Simulation summary

HSE06 gives MgTeO₄ [P2₁/c, No. 14] a calculated band-gap energy of 3.30 eV.
HSE06 predicts that Sb2Te2Se [P21/m] has a calculated band-gap energy of 0.69 eV. In experiments on Sb2Te2Se (R-3m), the band gap is 0.34 eV (296 K, optical transmission).
r2SCAN+rVV10 predicts that NaMg₂Zn₂Sb₃ [R-3m, No. 166] has a calculated band-gap energy of 0.85 eV.
PBE predicts that Hf₂AsI₂ [R-3m, No. 166] has a calculated band-gap energy of 0.00 eV.
r2SCAN gives Li₅Sn [Cmmm, No. 65] a calculated band-gap energy of 0.00 eV.
r2SCAN+U gives Ba2TiMoO6 [I4/mmm] a calculated band-gap energy of 0.41 eV.
r2SCAN+rVV10 gives Na4Cu3Cr6S12 [P1] a calculated band-gap energy of 0.13 eV.
HSE06 gives CsAuO [Cmcm, No. 63] a calculated band-gap energy of 2.40 eV.
HSE06 gives KCuI3 [C2/m] a calculated band-gap energy of 0.66 eV.
HSE06 predicts that KB₃F₉(BF₄) [R3, No. 146] has a calculated band-gap energy of 9.53 eV.
HSE06 gives LuRuO₄ [P2₁/c, No. 14] a calculated band-gap energy of 1.54 eV.
HSEsol gives Rb₂CuSb [Cmme, No. 67] a calculated band-gap energy of 1.62 eV.